Relaxed structures from a DFT study of As on C's site in Si2CN4 (Aea2)

They can include metastable forms and reference structures, such as a clean host or a free molecule. Learned potentials proposed many of the starting structures, and made any amorphous part.

A periodic cell (AsC11N48Si24, charge -2, atomic moments summing to 0.6 μB), relaxed in r2SCAN with forces of up to 0.22 eV/Å left:
84
Lattice="10.9346 0 0 5.4673 -6.963 -7.2743 5.4673 6.963 -7.2743" pbc="T T T"
C 16.403 0.005 -14.303
N 19.313 -1.229 -11.89
C 13.651 0.02 -11.882
C 19.146 -0.036 -11.894
N 13.483 1.213 -11.877
N 13.847 -1.169 -11.806
N 18.939 1.149 -11.81
Si 13.181 -4.247 -9.674
Si 7.691 -4.104 -9.687
Si 10.448 -2.83 -9.704
Si 15.873 -2.821 -9.688
Si 11.453 2.837 -9.711
Si 16.941 2.812 -9.69
Si 8.727 4.167 -9.699
Si 14.184 4.167 -9.671
N 10.845 -1.196 -9.491
C 10.935 0.007 -9.524
C 16.432 -0.008 -9.461
N 11.02 1.21 -9.492
N 16.145 -1.175 -9.431
N 16.727 1.158 -9.429
N 12.966 3.131 -8.954
N 11.652 -3.795 -8.936
N 17.132 -3.713 -8.946
N 14.373 -3.203 -8.941
N 8.922 -3.136 -8.948
N 7.511 3.221 -8.939
N 15.686 3.683 -8.947
N 10.238 3.8 -8.94
Si 11.483 -4.148 -7.267
Si 8.75 -2.799 -7.267
Si 14.197 -2.829 -7.275
Si 7.68 2.839 -7.267
Si 13.113 2.782 -7.28
Si 15.884 4.122 -7.263
Si 10.402 4.153 -7.263
Si 5.944 -4.113 -7.249
N 13.599 -1.258 -7.065
C 13.521 -0.057 -7.075
C 8.296 0.038 -7.066
N 8.21 1.24 -7.069
N 11.039 -5.758 -6.985
N 8.404 -1.162 -7.011
N 13.405 1.139 -7.026
N 10.814 5.769 -6.997
N 5.366 -5.588 -6.894
N 5.303 5.668 -6.899
N 13.011 -3.846 -6.517
N 7.514 -3.73 -6.529
N 10.271 -3.16 -6.517
N 15.742 -2.952 -6.533
N 6.155 3.053 -6.523
N 11.603 3.164 -6.516
N 14.359 3.66 -6.518
N 8.878 3.837 -6.513
Si 7.653 -4.115 -4.865
Si 14.234 4.109 -4.879
Si 13.146 -4.189 -4.841
Si 4.917 -2.773 -4.839
Si 10.404 -2.828 -4.829
Si 6.039 2.795 -4.836
Si 11.473 2.824 -4.832
Si 8.73 4.168 -4.825
N 10.802 -1.198 -4.574
C 10.942 -0.001 -4.591
N 11.09 1.197 -4.562
C 5.458 0.004 -4.488
N 5.717 1.177 -4.496
N 5.177 -1.164 -4.408
N 11.627 -3.806 -4.098
N 6.149 -3.737 -4.102
N 3.413 -3.204 -4.091
N 8.888 -3.177 -4.096
N 7.543 3.172 -4.08
N 12.994 3.179 -4.097
N 4.798 3.745 -4.094
N 10.259 3.804 -4.098
N 2.914 -1.159 -2.193
N 8.238 -1.229 -2.157
C 2.786 0.041 -2.209
N 7.999 1.119 -2.15
N 2.692 1.243 -2.182
C 8.51 -0.013 -1.911
As 10.716 0.041 -0.749

A periodic cell (AsC11N48Si24, atomic moments summing to 0.7 μB), relaxed in r2SCAN with forces of up to 0.20 eV/Å left:
84
Lattice="10.9346 0 0 5.4673 -6.963 -7.2743 5.4673 6.963 -7.2743" pbc="T T T"
C 16.419 -0.013 -14.329
As 21.112 0.081 -14.345
N 19.286 -1.241 -11.853
C 19.103 -0.049 -11.85
C 13.697 0.057 -11.899
N 13.502 1.246 -11.901
N 13.912 -1.127 -11.823
N 18.944 1.146 -11.812
Si 7.676 -4.141 -9.687
Si 13.149 -4.14 -9.724
Si 10.425 -2.833 -9.724
Si 15.87 -2.817 -9.705
Si 11.446 2.825 -9.723
Si 16.933 2.8 -9.699
Si 8.714 4.147 -9.703
Si 14.195 4.122 -9.697
N 10.829 -1.208 -9.505
C 10.947 -0.008 -9.534
N 11.065 1.192 -9.511
N 16.208 -1.196 -9.421
C 16.409 -0.01 -9.448
N 16.615 1.174 -9.406
N 11.637 -3.802 -8.957
N 8.91 -3.163 -8.962
N 12.958 3.167 -8.96
N 10.23 3.78 -8.954
N 17.104 -3.745 -8.943
N 14.365 -3.202 -8.947
N 7.5 3.193 -8.947
N 15.689 3.72 -8.949
Si 11.478 -4.165 -7.28
Si 6.021 -4.003 -7.25
Si 8.792 -2.768 -7.29
Si 14.171 -2.817 -7.281
Si 7.691 2.831 -7.276
Si 13.106 2.791 -7.286
Si 15.876 4.037 -7.264
Si 10.4 4.144 -7.281
N 13.637 -1.236 -7.051
C 13.572 -0.032 -7.073
C 8.342 0.058 -7.072
N 11.056 -5.776 -7.018
N 8.476 -1.138 -7.045
N 13.492 1.168 -7.035
N 8.234 1.255 -7.039
N 5.548 5.578 -6.953
N 10.858 5.749 -7.031
N 5.799 -5.616 -6.808
N 13.01 -3.86 -6.53
N 7.536 -3.649 -6.523
N 10.288 -3.167 -6.529
N 15.709 -3.042 -6.533
N 6.145 3.021 -6.537
N 11.595 3.144 -6.528
N 14.336 3.73 -6.53
N 8.868 3.86 -6.533
Si 7.664 -4.091 -4.869
Si 14.196 4.092 -4.857
Si 8.743 4.205 -4.854
Si 13.128 -4.189 -4.843
Si 4.899 -2.784 -4.835
Si 10.417 -2.825 -4.845
Si 6.03 2.79 -4.845
Si 11.453 2.804 -4.846
N 10.829 -1.213 -4.555
C 10.944 -0.013 -4.591
N 11.06 1.187 -4.559
N 5.165 -1.16 -4.487
C 5.468 0.004 -4.519
N 5.774 1.167 -4.473
N 11.612 -3.822 -4.105
N 6.151 -3.729 -4.113
N 3.401 -3.212 -4.099
N 8.892 -3.154 -4.103
N 12.976 3.142 -4.098
N 7.522 3.241 -4.109
N 4.78 3.737 -4.117
N 10.251 3.796 -4.106
C 8.195 -0.014 -2.251
N 8.064 1.184 -2.262
N 2.882 -1.188 -2.184
C 2.728 0.006 -2.18
N 8.361 -1.206 -2.144
N 2.582 1.202 -2.124

A periodic cell (AsC11N48Si24, charge +1), relaxed in DD-RSH-CAM with forces of up to 0.19 eV/Å left:
84
Lattice="10.9346 0 0 5.4673 -6.963 -7.2743 5.4673 6.963 -7.2743" pbc="T T T"
C 16.408 -0.002 -14.33
N 13.452 1.184 -11.951
N 13.849 -1.166 -11.878
N 19.342 -1.192 -11.924
C 13.655 0.009 -11.931
C 19.152 -0.014 -11.922
N 18.968 1.163 -11.886
Si 7.678 -4.132 -9.674
Si 13.138 -4.142 -9.674
Si 10.417 -2.818 -9.679
Si 15.847 -2.791 -9.694
Si 11.461 2.806 -9.679
Si 16.962 2.799 -9.69
Si 8.745 4.139 -9.675
Si 14.188 4.122 -9.681
N 10.724 -1.178 -9.461
N 16.136 -1.155 -9.455
C 10.939 -0.006 -9.484
C 16.403 0.005 -9.472
N 11.154 1.165 -9.466
N 16.669 1.165 -9.441
N 11.644 -3.757 -8.914
N 17.112 -3.693 -8.926
N 8.919 -3.22 -8.918
N 14.378 -3.227 -8.907
N 7.497 3.239 -8.905
N 12.959 3.204 -8.916
N 10.233 3.742 -8.912
N 15.693 3.704 -8.927
Si 8.773 -2.803 -7.257
Si 14.177 -2.8 -7.25
Si 13.106 2.803 -7.252
N 5.539 -5.614 -7.208
Si 11.48 -4.155 -7.249
Si 6.013 -3.938 -7.249
Si 7.697 2.805 -7.25
Si 15.864 3.956 -7.248
Si 10.401 4.15 -7.25
N 16.319 5.634 -7.206
N 8.434 -1.171 -7.058
N 13.748 -1.187 -7.067
C 8.265 0.007 -7.084
C 13.607 -0.005 -7.075
N 8.101 1.186 -7.07
N 11.139 -5.79 -7.033
N 13.46 1.175 -7.041
N 10.741 5.787 -7.042
N 12.987 -3.782 -6.494
N 7.511 -3.694 -6.485
N 10.256 -3.207 -6.487
N 15.704 -3.077 -6.478
N 6.176 3.099 -6.476
N 11.621 3.202 -6.483
N 14.364 3.712 -6.488
N 8.893 3.78 -6.494
Si 13.152 -4.163 -4.83
Si 7.668 -4.131 -4.83
Si 4.932 -2.789 -4.792
Si 10.418 -2.823 -4.823
Si 6.01 2.795 -4.794
Si 11.46 2.817 -4.818
Si 14.204 4.128 -4.825
Si 8.726 4.16 -4.831
N 10.758 -1.182 -4.58
C 10.934 -0.003 -4.617
N 11.108 1.177 -4.583
N 5.273 -1.171 -4.495
C 5.473 0.001 -4.532
N 5.673 1.173 -4.511
N 6.163 -3.762 -4.072
N 11.647 -3.771 -4.073
N 3.433 -3.212 -4.061
N 8.907 -3.208 -4.069
N 7.511 3.208 -4.061
N 12.974 3.189 -4.065
N 4.774 3.757 -4.071
N 10.23 3.77 -4.074
N 2.988 -1.156 -2.22
N 8.452 -1.181 -2.16
C 2.756 0.009 -2.215
C 8.179 -0.016 -2.226
N 7.988 1.157 -2.212
N 2.438 1.166 -2.132
As 10.928 0.013 -0.982
